## Zn2CdHgSe4 (space group I-42m)
HSEsol results
cell volume per atom: 25.1 A^3/atom

## GaIn3Te4 (space group P3m1, #156)
HSE06 results
calculated energy band gap: 0.71 eV

## CuLaPdZn (space group R3m, #160), (0001) plane strained biaxially by -1%
r2SCAN results
electronic density of states near the Fermi level (within about 0.2 eV): 0.584 states/eV per atom
mean magnitude of the group velocity on the Fermi surface: 5.158 10⁵ m/s
strain-induced change in total energy: 1.687 meV per atom
avg. in-plane stress (+ = tension): -1.305 GPa

## Au4Ca5Mg (space group P4/mmm, #123), under uniaxial strain of +2.4% in the [001] direction, other dimensions fixed
PBEsol results
calculated energy band gap: 0.00 eV

## LaNiRuSn2 (space group P4/nmm, #129)
LDA results
remark: doubtful: it includes the strain energy of another functional's geometry
formation energy: -0.50 eV/atom

## CoPdZn6 (space group P4/mmm, #123)
BEEF-vdW results
calculated energy band gap: 0.00 eV

## C12H16Cl2AuN4O2 (space group P-1, #2)
r2SCAN+D3(BJ) results
longest Cl–neighbour distance in the first coordination sphere: 2.668 angstrom

## GeO4Sr2 (space group Fddd, #70), +1.6% strain applied along the [100] axis
HSEsol results
calculated energy band gap: 5.02 eV

## PtTi (space group P2_13, #198)
PBEsol+DMFT results
calculated energy band gap: 0.00 eV

## BaAlInPo4 (space group P4222)
SCAN results
electron band mass: 0.24 m_e

## chalcopyrite CuBSe2 (space group I-42d), at 6 GPa
SCAN results
cell volume per atom: 15.9 A^3/atom

## gamma-O3W, (010) plane strained biaxially by +0.5%
SevenNet-l3i5 (machine-learned potential) results
strain-induced change in total energy: 0.428 meV per atom
avg. in-plane stress (+ = tension): 1.036 GPa

## NNbO2Sr (space group Ima2, #46), at p = 15 GPa
revM06 results
calculated direct band gap: 4.157 eV
experiment: NNbO2Sr (perovskite, I4/mcm) at ambient pressure: band gap 1.8 eV (powder, UV-vis diffuse reflectance spectroscopy)

## AgAuCl6Cs2 (space group I4/mmm, #139), +1.6% strain applied along the [001] axis
PBEsol results
hole effective mass m_h* harmonically averaged over directions: 0.331 m_e
strain-induced change in total energy: 0.495 meV per atom
uniaxial stress (+ tensile, − compressive): 0.438 GPa

## Ag2GeS2Te (space group Cmc2_1, #36)
TPSSh results
calculated direct band gap: 1.261 eV

## In5SbSe9 (space group P31m, #157)
r2SCAN+D3(BJ) results
mass density: 5.955 g/cm3
mean NN distance: 2.673 angstrom
lattice parameter a: 6.885 angstrom
length of lattice vector c: 9.553 angstrom
average distance from the Se site to its first coordination shell: 2.814 angstrom

## SSeSn (space group P6_3mc, #186)
PET-OMat-S+D3(BJ) (machine-learned potential) results
remark: without LO-TO splitting
ω_max(Γ): 322 cm⁻¹

## CdCs2O4Pb (space group P-1, #2)
MACE-MPA-0 (machine-learned potential) results
isotropic shear modulus μ (Hill approximation): 28.32 GPa
Young's modulus E in the Hill approximation: 74.68 GPa
Γ-point frequency of the computational cell's topmost phonon branch: 464.2 cm⁻¹
total energy with respect to the P2/m-ordered phase: -3.970 meV per atom
Poisson's ratio ν_H in the Hill approximation: 0.319
aggregate compressional wave velocity V_P: 3.842 km/s

## O6PdSb2Sr (space group R3, #146)
WC results
hole effective mass m_h* harmonically averaged over directions: 4.817 m_e

## B2BaGa2Se7 (space group R32, #155)
MACE-MPA-0 (machine-learned potential) results
formation energy: -0.50 eV/atom

## CoPt2Pd5 (space group I4/mmm)
MACE-MPA-0 (machine-learned potential) results
cell volume per atom: 15.0 A^3/atom

## V5Te4 (space group I4/m), at 3 GPa
PET-OMat-S (machine-learned potential) results
cell volume per atom: 19.7 A^3/atom

## Al3Bi3InP (space group Pmm2, #25)
r2SCAN results
electronic density of states near the Fermi level (within about 0.2 eV): 0.022 states/eV per atom

## CdHfPd2 (space group Fm-3m, #225)
r2SCAN-L results
electronic density of states near the Fermi level (within about 0.2 eV): 0.572 states/eV per atom
mean magnitude of the group velocity on the Fermi surface: 5.717 10⁵ m/s

## CrN5Ti3V (space group R3m, #160), (0001) plane strained biaxially by -1%
HSE06 results
electronic density of states near the Fermi level (within about 0.2 eV): 0.211 states/eV per atom
spin polarization P close to the Fermi level: -39.59 %
maximum local spin moment: 2.499 Bohr magnetons

## Al8PAs5Sb2 (space group R3m), -0.5% biaxial strain in the (11-20) plane
PBEsol results
calculated energy band gap: 0.29 eV

## S4Se4Sn3Ti (space group Pm, #6)
optB88-vdW results
electronic density of states near the Fermi level (within about 0.4 eV): 0.275 states/eV per atom

## Al4GeS10Zr (space group Amm2, #38), +1% biaxial strain in (100), no Poisson relaxation
PBEsol results
hole effective mass m_h* harmonically averaged over directions: 0.518 m_e
strain-induced change in total energy: 1.871 meV per atom
avg. in-plane stress (+ = tension): 1.585 GPa

## Ba2Ru3O8 (space group C2/m), -1.2% biaxial strain in the (001) plane
r2SCAN results
cell volume per atom: 14.6 A^3/atom

## Al4MgY (space group F-43m, #216)
AM05 results
calculated energy band gap: 0.00 eV

## CdGeRb2Te4 (space group I-42m, #121)
PBEsol results
isotropic shear modulus μ (Hill approximation): 8.41 GPa
Young's modulus E in the Hill approximation: 21.86 GPa
elastic constant C11: 30.68 GPa
elastic constant C12: 11.63 GPa
elastic constant C13: 8.43 GPa

## CdPbRb2Te4 (space group I-42m, #121)
TPSSh results
calculated direct band gap: 1.023 eV